Relaxed structures from a DFT study of Co on Ga's site in Ga2O3 (R-3c)

They can include metastable forms and reference structures, such as a clean host or a free molecule. Learned potentials proposed many of the starting structures, and made any amorphous part.

A periodic cell (CoGa31O48, charge +2, atomic moments summing to 1.8 μB), relaxed in HSE06 with forces of up to 0.30 eV/Å left:
80
Lattice="-4.9855 -8.6352 0 -9.971 0 0 -4.9855 -2.8784 -8.9624" pbc="T T T"
Ga -9.984 -8.673 -8.651
Ga -14.976 -8.619 -8.663
Ga -7.499 -4.409 -8.746
Ga -12.469 -4.293 -8.648
O -13.927 -10.074 -7.873
O -16.718 -8.778 -7.859
O -14.199 -7.035 -7.858
O -6.486 -5.765 -7.854
O -11.486 -5.747 -7.851
O -9.189 -4.452 -7.86
O -11.693 -2.727 -7.856
O -11.729 -8.803 -7.845
O -9.227 -7.094 -7.848
O -9.079 -10.176 -7.723
O -14.197 -4.323 -7.738
O -6.519 -2.902 -7.72
Ga -9.946 -2.887 -7.051
Ga -12.455 -7.175 -7.027
Ga -7.49 -7.198 -7.026
Co -4.929 -2.882 -6.83
Ga -17.415 -10.068 -6.434
Ga -12.481 -9.994 -6.401
Ga -14.957 -5.775 -6.433
Ga -9.964 -5.762 -6.426
O -8.397 -2.872 -5.678
O -10.704 -10.254 -5.636
O -15.683 -10.204 -5.618
O -13.234 -8.476 -5.596
O -8.225 -8.517 -5.608
O -15.935 -7.195 -5.609
O -10.946 -7.209 -5.617
O -13.223 -5.882 -5.61
O -8.224 -5.879 -5.616
O -10.718 -4.184 -5.623
O -5.7 -4.155 -5.608
O -13.464 -2.862 -5.609
Ga -14.965 -8.627 -4.764
Ga -9.943 -8.617 -4.778
Ga -12.447 -4.343 -4.789
Ga -7.498 -4.308 -4.784
Ga -12.469 -7.203 -4.181
Ga -7.468 -7.186 -4.195
Ga -9.985 -2.863 -4.201
Ga -4.977 -2.886 -4.076
O -11.472 -8.648 -3.395
O -6.497 -8.628 -3.358
O -9.195 -7.322 -3.358
O -11.716 -5.635 -3.365
O -6.716 -5.612 -3.381
O -8.993 -4.288 -3.388
O -11.722 -3.01 -3.4
O -6.729 -2.993 -3.358
O -9.212 -1.31 -3.366
O -4.216 -1.304 -3.357
O -14.206 -7.322 -3.337
O -4.003 -4.337 -3.348
Ga -9.971 -5.745 -2.577
Ga -2.469 -1.448 -2.579
Ga -5.002 -5.766 -2.54
Ga -7.482 -1.412 -2.536
Ga -7.48 -4.265 -1.954
Ga -14.959 -8.641 -1.931
Ga -9.951 -8.65 -1.94
Ga -12.491 -4.349 -1.941
O -8.491 -5.683 -1.156
O -13.224 -8.753 -1.109
O -8.203 -8.759 -1.08
O -10.69 -7.073 -1.134
O -5.785 -7.121 -1.051
O -13.467 -5.805 -1.079
O -10.758 -4.462 -1.135
O -5.758 -4.475 -1.124
O -3.273 -2.77 -1.149
O -8.255 -2.719 -1.087
O -10.953 -1.456 -1.12
O -5.964 -1.439 -1.129
Ga -7.567 -7.098 -0.407
Ga -12.403 -7.213 -0.348
Ga -9.994 -2.913 -0.337
Ga -5.012 -2.899 -0.302

A periodic cell (CoGa31O48, charge +1, atomic moments summing to 1 μB), relaxed in HSE06 with forces of up to 0.18 eV/Å left:
80
Lattice="-4.9855 -8.6352 0 -9.971 0 0 -4.9855 -2.8784 -8.9624" pbc="T T T"
Ga -9.978 -8.656 -8.652
Ga -14.955 -8.637 -8.673
Ga -12.474 -4.302 -8.652
Ga -7.455 -4.32 -8.655
O -13.951 -10.086 -7.857
O -16.709 -8.775 -7.859
O -14.198 -7.044 -7.859
O -9.066 -10.152 -7.783
O -11.715 -8.768 -7.848
O -9.221 -7.079 -7.844
O -6.487 -5.766 -7.849
O -11.488 -5.746 -7.846
O -9.196 -4.445 -7.844
O -14.223 -4.348 -7.779
O -6.612 -2.782 -7.778
O -11.706 -2.737 -7.846
Ga -12.458 -7.19 -7.027
Ga -7.483 -7.198 -7.026
Ga -9.964 -2.885 -7.028
Co -4.986 -2.881 -6.877
Ga -17.44 -10.073 -6.441
Ga -12.467 -10.068 -6.439
Ga -14.955 -5.767 -6.442
Ga -9.968 -5.759 -6.429
O -15.712 -10.206 -5.613
O -10.702 -10.238 -5.637
O -13.219 -8.511 -5.611
O -8.229 -8.517 -5.613
O -15.932 -7.196 -5.611
O -10.945 -7.203 -5.608
O -13.225 -5.889 -5.613
O -8.227 -5.883 -5.609
O -10.734 -4.192 -5.61
O -5.718 -4.151 -5.639
O -13.489 -2.882 -5.638
O -8.45 -2.873 -5.614
Ga -14.954 -8.637 -4.78
Ga -9.946 -8.621 -4.781
Ga -12.461 -4.346 -4.781
Ga -7.5 -4.307 -4.78
Ga -12.462 -7.21 -4.187
Ga -7.464 -7.189 -4.188
Ga -9.98 -2.872 -4.189
Ga -4.983 -2.878 -4.108
O -11.467 -8.654 -3.39
O -6.496 -8.633 -3.363
O -14.195 -7.325 -3.36
O -9.197 -7.325 -3.361
O -11.715 -5.637 -3.361
O -6.712 -5.606 -3.39
O -8.993 -4.305 -3.362
O -4.008 -4.33 -3.366
O -11.726 -3.01 -3.391
O -6.727 -2.999 -3.365
O -9.215 -1.311 -3.361
O -4.214 -1.308 -3.364
Ga -9.969 -5.757 -2.555
Ga -4.993 -5.768 -2.535
Ga -7.48 -1.426 -2.535
Ga -2.475 -1.444 -2.537
Ga -14.955 -8.637 -1.94
Ga -9.952 -8.641 -1.936
Ga -12.474 -4.332 -1.936
Ga -7.48 -4.302 -1.937
O -13.215 -8.762 -1.121
O -8.208 -8.765 -1.094
O -10.712 -7.075 -1.129
O -5.749 -7.072 -1.121
O -13.452 -5.779 -1.094
O -8.46 -5.743 -1.131
O -10.736 -4.46 -1.131
O -5.744 -4.45 -1.127
O -3.246 -2.757 -1.127
O -8.246 -2.733 -1.096
O -10.945 -1.447 -1.121
O -5.96 -1.437 -1.126
Ga -12.439 -7.209 -0.322
Ga -7.479 -7.17 -0.323
Ga -9.99 -2.896 -0.323
Ga -4.984 -2.881 -0.301

A periodic cell (CoGa31O48), relaxed in HSE06 with forces of up to 0.11 eV/Å left:
80
Lattice="-4.9855 -8.6352 0 -9.971 0 0 -4.9855 -2.8784 -8.9624" pbc="T T T"
Ga -14.953 -8.636 -8.672
Ga -9.961 -8.665 -8.642
Ga -12.489 -4.312 -8.643
Ga -7.454 -4.297 -8.643
O -13.968 -10.08 -7.853
O -16.695 -8.766 -7.854
O -14.198 -7.059 -7.853
O -9.015 -10.123 -7.817
O -11.705 -8.759 -7.849
O -9.216 -7.072 -7.841
O -11.486 -5.753 -7.843
O -6.499 -5.761 -7.849
O -14.224 -4.401 -7.817
O -9.203 -4.445 -7.842
O -11.702 -2.749 -7.848
O -6.666 -2.747 -7.818
Ga -12.463 -7.198 -7.025
Ga -7.474 -7.199 -7.025
Ga -9.968 -2.878 -7.025
Co -4.982 -2.881 -6.873
Ga -17.468 -10.082 -6.447
Ga -12.445 -10.089 -6.447
Ga -9.969 -5.758 -6.43
Ga -14.949 -5.738 -6.447
O -15.723 -10.207 -5.612
O -10.702 -10.226 -5.626
O -13.213 -8.521 -5.61
O -8.229 -8.509 -5.605
O -15.927 -7.186 -5.611
O -10.946 -7.201 -5.603
O -13.219 -5.894 -5.606
O -8.23 -5.885 -5.605
O -10.732 -4.193 -5.605
O -5.734 -4.16 -5.626
O -13.471 -2.889 -5.625
O -8.458 -2.875 -5.605
Ga -14.955 -8.636 -4.792
Ga -9.957 -8.634 -4.785
Ga -12.466 -4.332 -4.785
Ga -7.485 -4.31 -4.785
Ga -12.461 -7.206 -4.187
Ga -7.468 -7.193 -4.187
Ga -9.975 -2.875 -4.187
Ga -4.983 -2.879 -4.158
O -11.474 -8.648 -3.379
O -6.496 -8.635 -3.366
O -14.195 -7.325 -3.365
O -9.205 -7.325 -3.363
O -11.709 -5.631 -3.361
O -6.715 -5.615 -3.378
O -8.99 -4.314 -3.363
O -4.006 -4.325 -3.364
O -11.716 -3.008 -3.379
O -6.723 -3.003 -3.364
O -9.215 -1.309 -3.365
O -4.22 -1.309 -3.364
Ga -9.968 -5.758 -2.545
Ga -4.986 -5.762 -2.534
Ga -7.477 -1.437 -2.533
Ga -2.486 -1.442 -2.533
Ga -14.955 -8.636 -1.941
Ga -9.965 -8.638 -1.937
Ga -12.465 -4.321 -1.937
Ga -7.476 -4.315 -1.937
O -13.216 -8.77 -1.129
O -8.225 -8.766 -1.113
O -10.73 -7.072 -1.125
O -5.74 -7.067 -1.129
O -13.444 -5.765 -1.111
O -8.454 -5.761 -1.126
O -5.739 -4.452 -1.122
O -10.724 -4.448 -1.127
O -3.247 -2.753 -1.121
O -8.239 -2.747 -1.113
O -10.951 -1.442 -1.129
O -5.964 -1.439 -1.121
Ga -12.468 -7.208 -0.298
Ga -7.464 -7.197 -0.298
Ga -9.976 -2.871 -0.298
Ga -4.984 -2.88 -0.301

A periodic cell (CoGa31O48, charge -1, atomic moments summing to 2.9 μB), relaxed in HSE06:
80
Lattice="-4.9855 -8.6352 0 -9.971 0 0 -4.9855 -2.8784 -8.9624" pbc="T T T"
Ga -14.953 -8.636 -8.662
Ga -9.959 -8.633 -8.655
Ga -12.463 -4.327 -8.655
Ga -7.481 -4.313 -8.655
O -8.925 -10.006 -7.875
O -14.168 -4.536 -7.876
O -6.811 -2.729 -7.874
O -13.998 -10.065 -7.839
O -11.697 -8.757 -7.844
O -16.667 -8.747 -7.84
O -14.196 -7.093 -7.839
O -9.205 -7.054 -7.841
O -11.476 -5.77 -7.842
O -6.504 -5.756 -7.844
O -9.223 -4.445 -7.842
O -11.703 -2.757 -7.842
Co -4.983 -2.88 -7.074
Ga -12.469 -7.204 -7.019
Ga -7.465 -7.201 -7.019
Ga -9.971 -2.87 -7.019
Ga -17.479 -10.088 -6.432
Ga -12.435 -10.096 -6.431
Ga -9.969 -5.758 -6.427
Ga -14.949 -5.724 -6.433
O -15.721 -10.208 -5.601
O -10.744 -10.171 -5.56
O -13.215 -8.519 -5.6
O -8.231 -8.503 -5.596
O -15.929 -7.188 -5.6
O -10.949 -7.192 -5.598
O -13.213 -5.895 -5.597
O -8.237 -5.892 -5.598
O -10.723 -4.195 -5.597
O -5.762 -4.227 -5.559
O -13.401 -2.881 -5.559
O -8.463 -2.881 -5.596
Ga -14.955 -8.637 -4.795
Ga -9.973 -8.633 -4.777
Ga -12.458 -4.319 -4.777
Ga -7.478 -4.323 -4.777
Ga -12.464 -7.197 -4.183
Ga -7.473 -7.199 -4.183
Ga -9.967 -2.877 -4.183
Ga -4.983 -2.88 -4.245
O -6.495 -8.638 -3.365
O -14.198 -7.325 -3.364
O -9.214 -7.319 -3.366
O -11.7 -5.626 -3.365
O -8.991 -4.325 -3.366
O -4.002 -4.313 -3.36
O -6.714 -3.01 -3.36
O -9.213 -1.307 -3.364
O -4.232 -1.311 -3.359
O -11.491 -8.625 -3.341
O -6.726 -5.641 -3.339
O -11.688 -3.004 -3.34
Ga -9.969 -5.758 -2.535
Ga -4.975 -5.753 -2.54
Ga -7.475 -1.45 -2.54
Ga -2.499 -1.437 -2.54
Ga -14.954 -8.636 -1.94
Ga -9.98 -8.639 -1.947
Ga -12.458 -4.308 -1.947
Ga -7.469 -4.327 -1.946
O -13.219 -8.772 -1.121
O -8.248 -8.767 -1.145
O -10.735 -7.069 -1.122
O -5.737 -7.07 -1.12
O -8.453 -5.767 -1.122
O -13.432 -5.745 -1.144
O -5.735 -4.452 -1.117
O -10.718 -4.444 -1.124
O -8.227 -2.767 -1.146
O -3.25 -2.749 -1.116
O -10.952 -1.438 -1.121
O -5.966 -1.444 -1.116
Ga -12.472 -7.187 -0.292
Ga -7.481 -7.212 -0.292
Ga -9.954 -2.877 -0.292
Ga -4.984 -2.88 -0.3

A periodic cell (CoGa31O48, charge +4), relaxed in HSE06 with forces of up to 0.24 eV/Å left:
80
Lattice="-4.9855 -8.6352 0 -9.971 0 0 -4.9855 -2.8784 -8.9624" pbc="T T T"
Ga -14.932 -8.605 -8.666
Ga -10.038 -8.59 -8.668
Ga -12.307 -4.261 -8.746
Ga -7.454 -4.328 -8.699
O -13.95 -10.063 -7.87
O -16.717 -8.718 -7.927
O -9.212 -7.062 -7.861
O -9.168 -4.443 -7.861
O -11.636 -2.65 -7.949
O -11.751 -8.744 -7.83
O -14.215 -6.961 -7.84
O -11.477 -5.718 -7.848
O -6.397 -5.675 -7.809
O -9.237 -10.121 -7.683
O -6.613 -2.749 -7.719
O -13.821 -3.997 -7.249
Ga -7.484 -7.153 -7.044
Ga -12.471 -7.143 -7.02
Ga -9.93 -2.897 -7.045
Co -5.129 -2.726 -6.818
Ga -17.31 -10.002 -6.595
Ga -12.559 -9.996 -6.406
Ga -9.973 -5.773 -6.429
Ga -14.999 -5.802 -6.317
O -13.404 -3.218 -6.114
O -8.258 -8.62 -5.7
O -15.714 -10.222 -5.635
O -10.795 -10.242 -5.561
O -13.278 -8.484 -5.588
O -15.984 -7.234 -5.596
O -10.962 -7.211 -5.612
O -13.254 -5.919 -5.572
O -8.228 -5.912 -5.617
O -10.739 -4.208 -5.624
O -5.727 -4.089 -5.586
O -8.457 -2.877 -5.634
Ga -9.946 -8.622 -4.805
Ga -7.552 -4.326 -4.772
Ga -14.991 -8.665 -4.745
Ga -12.391 -4.467 -4.702
Ga -12.491 -7.264 -4.178
Ga -7.457 -7.191 -4.169
Ga -9.998 -2.89 -4.202
Ga -5.117 -2.926 -3.941
O -11.476 -8.676 -3.382
O -6.517 -8.654 -3.353
O -9.19 -7.369 -3.398
O -6.715 -5.609 -3.384
O -9.02 -4.321 -3.368
O -4.014 -4.331 -3.393
O -11.75 -3.035 -3.428
O -4.211 -1.376 -3.437
O -9.255 -1.327 -3.352
O -14.224 -7.344 -3.318
O -11.736 -5.69 -3.334
O -6.829 -3.01 -3.305
Ga -9.962 -5.785 -2.584
Ga -2.488 -1.469 -2.571
Ga -7.535 -1.403 -2.55
Ga -5.004 -5.778 -2.538
Ga -9.927 -8.657 -1.97
Ga -14.979 -8.636 -1.923
Ga -12.492 -4.345 -1.931
Ga -7.495 -4.276 -1.909
O -10.647 -7.073 -1.185
O -5.925 -1.454 -1.165
O -8.193 -8.768 -1.107
O -13.228 -8.744 -1.074
O -13.479 -5.786 -1.089
O -8.475 -5.699 -1.127
O -10.762 -4.491 -1.149
O -5.737 -4.439 -1.141
O -3.22 -2.759 -1.145
O -10.911 -1.445 -1.063
O -5.769 -7.094 -1.046
O -8.262 -2.683 -1.029
Ga -12.356 -7.17 -0.482
Ga -7.533 -7.132 -0.353
Ga -10.024 -2.977 -0.402
Ga -4.944 -2.883 -0.3

A periodic cell (CoGa31O48, charge -2, atomic moments summing to 2.1 μB), relaxed in HSE06:
80
Lattice="-4.9855 -8.6352 0 -9.971 0 0 -4.9855 -2.8784 -8.9624" pbc="T T T"
Ga -14.954 -8.637 -8.662
Ga -9.964 -8.634 -8.656
Ga -12.462 -4.322 -8.655
Ga -7.479 -4.316 -8.654
O -8.926 -10.007 -7.878
O -14.169 -4.534 -7.873
O -6.806 -2.732 -7.869
O -14 -10.066 -7.842
O -11.698 -8.755 -7.839
O -16.666 -8.744 -7.839
O -14.195 -7.095 -7.839
O -9.206 -7.059 -7.841
O -11.479 -5.769 -7.845
O -6.505 -5.758 -7.842
O -9.221 -4.443 -7.84
O -11.701 -2.757 -7.84
Co -4.983 -2.881 -7.079
Ga -12.469 -7.203 -7.018
Ga -7.466 -7.2 -7.017
Ga -9.97 -2.869 -7.018
Ga -17.48 -10.089 -6.433
Ga -12.431 -10.097 -6.43
Ga -9.969 -5.759 -6.427
Ga -14.95 -5.722 -6.432
O -15.721 -10.205 -5.603
O -10.741 -10.17 -5.56
O -13.215 -8.521 -5.603
O -8.23 -8.506 -5.599
O -15.926 -7.188 -5.599
O -10.946 -7.192 -5.595
O -13.215 -5.894 -5.599
O -8.237 -5.89 -5.599
O -10.724 -4.197 -5.6
O -5.763 -4.227 -5.559
O -13.406 -2.882 -5.566
O -8.46 -2.878 -5.595
Ga -14.954 -8.637 -4.795
Ga -9.969 -8.632 -4.775
Ga -12.459 -4.32 -4.778
Ga -7.48 -4.322 -4.776
Ga -4.986 -2.879 -4.251
Ga -12.465 -7.198 -4.184
Ga -7.473 -7.199 -4.184
Ga -9.969 -2.875 -4.185
O -6.497 -8.638 -3.366
O -14.197 -7.323 -3.363
O -9.214 -7.319 -3.366
O -11.701 -5.626 -3.366
O -8.992 -4.324 -3.37
O -4.003 -4.311 -3.363
O -6.713 -3.011 -3.358
O -9.213 -1.309 -3.363
O -4.235 -1.313 -3.358
O -11.493 -8.626 -3.341
O -6.725 -5.642 -3.338
O -11.691 -3.001 -3.342
Ga -9.969 -5.757 -2.535
Ga -4.973 -5.75 -2.542
Ga -7.476 -1.452 -2.541
Ga -2.502 -1.434 -2.541
Ga -14.954 -8.637 -1.939
Ga -9.982 -8.64 -1.945
Ga -12.456 -4.306 -1.947
Ga -7.467 -4.331 -1.946
O -13.219 -8.772 -1.12
O -8.248 -8.766 -1.143
O -10.738 -7.069 -1.122
O -5.736 -7.072 -1.119
O -8.45 -5.769 -1.119
O -13.431 -5.742 -1.144
O -5.733 -4.451 -1.116
O -10.716 -4.44 -1.124
O -8.226 -2.77 -1.146
O -3.25 -2.75 -1.116
O -10.95 -1.437 -1.116
O -5.965 -1.445 -1.112
Ga -12.476 -7.187 -0.292
Ga -7.477 -7.215 -0.29
Ga -9.952 -2.874 -0.292
Ga -4.982 -2.881 -0.299

A periodic cell (CoGa31O48, charge +4, atomic moments summing to 3.5 μB), relaxed in HSE06 with forces of up to 0.17 eV/Å left:
80
Lattice="-4.9855 -8.6352 0 -9.971 0 0 -4.9855 -2.8784 -8.9624" pbc="T T T"
Ga -14.952 -8.63 -8.664
Ga -10.052 -8.587 -8.728
Ga -7.488 -4.429 -8.739
Ga -12.358 -4.27 -8.721
O -13.92 -10.081 -7.879
O -16.714 -8.793 -7.878
O -9.241 -7.086 -7.865
O -14.216 -7.015 -7.873
O -11.477 -5.728 -7.866
O -9.18 -4.461 -7.866
O -11.744 -8.785 -7.837
O -6.46 -5.778 -7.838
O -11.689 -2.699 -7.846
O -9.203 -10.131 -7.677
O -14.136 -4.176 -7.694
O -6.493 -2.925 -7.668
Ga -7.523 -7.224 -7.047
Ga -12.463 -7.141 -7.046
Ga -9.918 -2.902 -7.049
Co -4.993 -2.876 -6.71
Ga -17.317 -10.085 -6.421
Ga -12.518 -9.948 -6.403
Ga -15.037 -5.869 -6.393
Ga -9.969 -5.758 -6.42
O -8.27 -8.587 -5.692
O -13.264 -5.809 -5.705
O -8.362 -2.875 -5.707
O -10.746 -10.268 -5.581
O -15.636 -10.217 -5.597
O -13.253 -8.437 -5.591
O -15.98 -7.263 -5.592
O -10.968 -7.2 -5.618
O -8.223 -5.905 -5.623
O -10.721 -4.175 -5.623
O -5.676 -4.186 -5.577
O -13.498 -2.84 -5.614
Ga -9.946 -8.605 -4.781
Ga -12.444 -4.357 -4.776
Ga -7.509 -4.32 -4.787
Ga -14.958 -8.641 -4.723
Ga -12.456 -7.225 -4.181
Ga -7.461 -7.184 -4.186
Ga -9.994 -2.875 -4.185
Ga -4.991 -2.888 -3.984
O -11.475 -8.661 -3.389
O -9.188 -7.338 -3.389
O -11.728 -5.647 -3.389
O -6.711 -5.614 -3.39
O -8.993 -4.292 -3.395
O -3.996 -4.342 -3.352
O -11.729 -3.009 -3.398
O -4.211 -1.302 -3.359
O -6.498 -8.637 -3.341
O -14.196 -7.325 -3.34
O -6.746 -3.007 -3.349
O -9.216 -1.313 -3.34
Ga -9.969 -5.757 -2.6
Ga -5 -5.775 -2.568
Ga -7.486 -1.426 -2.564
Ga -2.471 -1.448 -2.572
Ga -9.924 -8.655 -1.956
Ga -12.501 -4.353 -1.953
Ga -7.486 -4.269 -1.956
Ga -14.96 -8.636 -1.911
O -10.651 -7.079 -1.165
O -8.486 -5.685 -1.161
O -10.77 -4.503 -1.163
O -3.25 -2.768 -1.151
O -8.183 -8.776 -1.082
O -13.474 -5.8 -1.081
O -5.752 -4.449 -1.148
O -8.25 -2.7 -1.078
O -5.955 -1.433 -1.148
O -13.247 -8.714 -1.022
O -5.78 -7.111 -1.038
O -10.906 -1.451 -1.044
Ga -12.342 -7.16 -0.408
Ga -7.568 -7.112 -0.415
Ga -9.998 -2.989 -0.403
Ga -4.985 -2.886 -0.303

A periodic cell (CoGa31O48, charge +3, atomic moments summing to 2.5 μB), relaxed in DD-RSH-CAM with forces of up to 0.18 eV/Å left:
80
Lattice="-4.9855 -8.6352 0 -9.971 0 0 -4.9855 -2.8784 -8.9624" pbc="T T T"
Ga -14.955 -8.637 -8.658
Ga -10.055 -8.572 -8.738
Ga -7.487 -4.424 -8.74
Ga -12.363 -4.277 -8.738
O -13.925 -10.08 -7.863
O -16.716 -8.803 -7.863
O -9.231 -7.082 -7.867
O -14.22 -7.023 -7.863
O -11.482 -5.732 -7.869
O -9.185 -4.456 -7.867
O -11.741 -8.776 -7.848
O -6.462 -5.781 -7.848
O -11.7 -2.71 -7.847
O -9.21 -10.118 -7.701
O -14.121 -4.233 -7.698
O -6.568 -2.92 -7.705
Ga -12.47 -7.15 -7.033
Ga -7.51 -7.227 -7.031
Ga -9.923 -2.897 -7.032
Co -4.982 -2.879 -6.716
Ga -17.336 -10.098 -6.382
Ga -12.497 -9.966 -6.382
Ga -15.029 -5.844 -6.382
Ga -9.969 -5.759 -6.434
O -8.258 -8.568 -5.665
O -13.255 -5.836 -5.666
O -8.388 -2.873 -5.668
O -15.639 -10.216 -5.596
O -10.75 -10.237 -5.59
O -13.251 -8.445 -5.595
O -15.975 -7.255 -5.593
O -10.968 -7.195 -5.626
O -8.225 -5.906 -5.627
O -10.716 -4.181 -5.627
O -5.699 -4.195 -5.589
O -13.459 -2.842 -5.588
Ga -9.967 -8.625 -4.791
Ga -12.453 -4.326 -4.79
Ga -7.486 -4.324 -4.791
Ga -14.955 -8.638 -4.731
Ga -12.463 -7.2 -4.19
Ga -7.471 -7.195 -4.188
Ga -9.971 -2.878 -4.189
Ga -4.983 -2.879 -4.06
O -11.479 -8.64 -3.38
O -9.197 -7.333 -3.386
O -11.721 -5.634 -3.385
O -6.717 -5.622 -3.38
O -8.986 -4.302 -3.385
O -3.998 -4.331 -3.351
O -11.707 -3.006 -3.38
O -6.732 -3.004 -3.35
O -4.217 -1.3 -3.352
O -6.495 -8.642 -3.343
O -14.2 -7.319 -3.341
O -9.208 -1.308 -3.344
Ga -9.969 -5.759 -2.589
Ga -5 -5.766 -2.568
Ga -2.474 -1.451 -2.568
Ga -7.476 -1.422 -2.567
Ga -9.925 -8.649 -1.974
Ga -12.497 -4.355 -1.974
Ga -7.489 -4.273 -1.973
Ga -14.956 -8.635 -1.931
O -10.652 -7.081 -1.152
O -8.487 -5.689 -1.154
O -10.775 -4.513 -1.155
O -5.753 -4.443 -1.153
O -3.246 -2.769 -1.152
O -5.953 -1.433 -1.152
O -8.186 -8.774 -1.086
O -13.473 -5.799 -1.084
O -8.255 -2.707 -1.084
O -13.231 -8.717 -1.048
O -5.782 -7.105 -1.047
O -10.898 -1.456 -1.049
Ga -12.342 -7.167 -0.388
Ga -7.567 -7.109 -0.388
Ga -10.006 -3.005 -0.39
Ga -4.982 -2.88 -0.307

A periodic cell (CoGa31O48, charge +2, atomic moments summing to 1.7 μB), relaxed in DD-RSH-CAM:
80
Lattice="-4.9855 -8.6352 0 -9.971 0 0 -4.9855 -2.8784 -8.9624" pbc="T T T"
Ga -12.329 -4.273 -8.75
Ga -14.98 -8.653 -8.67
Ga -7.479 -4.432 -8.728
Ga -9.987 -8.69 -8.62
O -13.92 -10.07 -7.864
O -14.219 -7.028 -7.874
O -11.47 -5.732 -7.87
O -11.656 -2.731 -7.852
O -9.01 -10.115 -7.777
O -16.699 -8.762 -7.843
O -11.739 -8.766 -7.816
O -9.231 -7.085 -7.849
O -6.465 -5.789 -7.827
O -9.174 -4.455 -7.849
O -14.101 -4.226 -7.79
O -6.516 -2.89 -7.81
Ga -7.517 -7.218 -7.01
Ga -12.471 -7.131 -7.036
Ga -9.921 -2.881 -7.027
Co -4.923 -2.838 -6.793
Ga -17.42 -10.065 -6.441
Ga -12.481 -9.934 -6.362
Ga -15.055 -5.831 -6.369
Ga -9.962 -5.749 -6.428
O -13.27 -5.807 -5.717
O -8.377 -2.852 -5.695
O -15.692 -10.21 -5.601
O -10.726 -10.212 -5.628
O -8.233 -8.511 -5.598
O -13.262 -8.431 -5.574
O -15.968 -7.235 -5.561
O -10.975 -7.181 -5.613
O -8.224 -5.88 -5.61
O -10.716 -4.179 -5.612
O -5.708 -4.163 -5.641
O -13.46 -2.844 -5.594
Ga -9.962 -8.617 -4.793
Ga -12.466 -4.324 -4.804
Ga -7.484 -4.297 -4.798
Ga -14.978 -8.65 -4.725
Ga -12.472 -7.216 -4.164
Ga -7.483 -7.193 -4.172
Ga -10.005 -2.878 -4.189
Ga -4.982 -2.875 -4.115
O -11.481 -8.653 -3.386
O -9.217 -7.325 -3.358
O -11.731 -5.631 -3.403
O -6.716 -5.626 -3.364
O -8.995 -4.298 -3.393
O -4.01 -4.329 -3.368
O -11.723 -3.004 -3.363
O -6.729 -3.007 -3.381
O -9.22 -1.32 -3.365
O -4.231 -1.3 -3.359
O -6.496 -8.644 -3.318
O -14.211 -7.316 -3.33
Ga -9.985 -5.755 -2.573
Ga -7.489 -1.439 -2.565
Ga -2.507 -1.445 -2.564
Ga -4.994 -5.753 -2.519
Ga -12.496 -4.353 -1.975
Ga -7.474 -4.308 -1.975
Ga -14.963 -8.644 -1.91
Ga -9.959 -8.64 -1.949
O -8.496 -5.714 -1.152
O -10.767 -4.5 -1.162
O -5.933 -1.467 -1.155
O -13.21 -8.774 -1.114
O -8.204 -8.781 -1.093
O -10.726 -7.084 -1.129
O -13.473 -5.784 -1.109
O -5.758 -4.479 -1.13
O -3.245 -2.776 -1.141
O -8.232 -2.742 -1.113
O -5.785 -7.129 -1.02
O -10.889 -1.472 -1.035
Ga -7.563 -7.127 -0.366
Ga -9.972 -3.003 -0.38
Ga -12.464 -7.196 -0.297
Ga -4.978 -2.932 -0.302

A periodic cell (CoGa31O48, charge +1, atomic moments summing to 1 μB), relaxed in DD-RSH-CAM:
80
Lattice="-4.9855 -8.6352 0 -9.971 0 0 -4.9855 -2.8784 -8.9624" pbc="T T T"
Ga -14.955 -8.638 -8.674
Ga -9.983 -8.644 -8.662
Ga -12.46 -4.304 -8.663
Ga -7.464 -4.329 -8.663
O -13.951 -10.086 -7.854
O -16.707 -8.771 -7.856
O -14.197 -7.046 -7.858
O -9.044 -10.116 -7.792
O -11.716 -8.766 -7.848
O -9.219 -7.075 -7.845
O -6.484 -5.768 -7.849
O -11.484 -5.749 -7.847
O -14.204 -4.384 -7.788
O -9.201 -4.445 -7.844
O -6.655 -2.779 -7.786
O -11.705 -2.735 -7.848
Ga -12.457 -7.189 -7.018
Ga -7.484 -7.197 -7.018
Ga -9.964 -2.885 -7.019
Co -4.983 -2.881 -6.891
Ga -17.433 -10.069 -6.442
Ga -12.471 -10.066 -6.44
Ga -14.955 -5.777 -6.442
Ga -9.967 -5.759 -6.435
O -15.71 -10.207 -5.611
O -10.713 -10.228 -5.624
O -13.22 -8.51 -5.61
O -8.23 -8.516 -5.611
O -15.936 -7.198 -5.609
O -10.948 -7.2 -5.608
O -13.224 -5.89 -5.61
O -8.229 -5.885 -5.607
O -10.731 -4.195 -5.61
O -5.721 -4.171 -5.627
O -13.471 -2.875 -5.624
O -8.453 -2.873 -5.611
Ga -14.954 -8.637 -4.775
Ga -9.948 -8.618 -4.777
Ga -12.456 -4.344 -4.776
Ga -7.501 -4.309 -4.776
Ga -12.463 -7.208 -4.187
Ga -7.467 -7.192 -4.187
Ga -9.978 -2.873 -4.189
Ga -4.983 -2.878 -4.116
O -11.468 -8.649 -3.385
O -6.493 -8.635 -3.36
O -14.196 -7.324 -3.357
O -9.2 -7.323 -3.359
O -11.713 -5.636 -3.36
O -6.715 -5.609 -3.387
O -8.992 -4.308 -3.36
O -4.006 -4.329 -3.364
O -11.721 -3.009 -3.385
O -6.725 -2.999 -3.362
O -9.215 -1.309 -3.359
O -4.215 -1.307 -3.362
Ga -9.969 -5.758 -2.549
Ga -4.995 -5.767 -2.532
Ga -7.479 -1.426 -2.532
Ga -2.476 -1.444 -2.533
Ga -14.954 -8.637 -1.945
Ga -9.952 -8.641 -1.944
Ga -12.474 -4.333 -1.945
Ga -7.48 -4.303 -1.945
O -13.213 -8.762 -1.12
O -8.212 -8.768 -1.098
O -10.711 -7.076 -1.13
O -5.75 -7.071 -1.123
O -13.455 -5.775 -1.099
O -8.462 -5.742 -1.131
O -10.737 -4.464 -1.13
O -5.745 -4.448 -1.13
O -3.247 -2.76 -1.131
O -8.244 -2.736 -1.101
O -10.947 -1.448 -1.121
O -5.96 -1.437 -1.13
Ga -12.437 -7.203 -0.324
Ga -7.482 -7.171 -0.324
Ga -9.99 -2.901 -0.326
Ga -4.983 -2.88 -0.301
